K2PO3F [Pnma] | r2SCAN meta-GGA | static dielectric constant κ 6.2
ZnIn3AsTe4 [P1] | r²SCAN and r²SCAN+rVV10 | static dielectric constant κ 12.3
CsGdMo2O8 [P2/c] | r²SCAN and HSE06 | static dielectric constant κ 10.1
MgMn4O8 [Pc] | r²SCAN+U and HSE06 | static dielectric constant κ 11.3
rutile NiF2 | r²SCAN+U and HSE06 | static dielectric constant κ 4.9
BaAg2GeSeS3 [P1] | r²SCAN and r²SCAN+rVV10 | static dielectric constant κ 11.6
NaVO(PO4) [P21/c] | r²SCAN+U and HSE06 | static dielectric constant κ 11.1
CuCr2O6 [P-1] | r²SCAN+U and HSE06 | static dielectric constant κ 9.5
MgCd3Se4 [P-43m] | r²SCAN and r²SCAN+rVV10 | static dielectric constant κ 8.8
LaTaO4 [C2/c] | r2SCAN meta-GGA | static dielectric constant κ 22.2 [observed: LaTaO4 (monoclinic P21/c): static permittivity = 21.2 (ceramic, 300 K, infrared reflectivity fit)]
Ca3Ge2P4 [P21/c] | r2SCAN meta-GGA | static dielectric constant κ 15.7
Ca3SbP [Pmmn] | r²SCAN and r²SCAN+rVV10 | static dielectric constant κ 33.2
Ca5MgSe6 [C2/m] | r²SCAN and r²SCAN+rVV10 | static dielectric constant κ 12.4
BiCu2InSe4 [I-42m] | r²SCAN and r²SCAN+rVV10 | static dielectric constant κ 15.5
NiAlS2 [I212121] | r²SCAN+U and HSE06 | static dielectric constant κ 7.8
K2NiP2 [Cmcm] | r2SCAN meta-GGA | static dielectric constant κ 11.4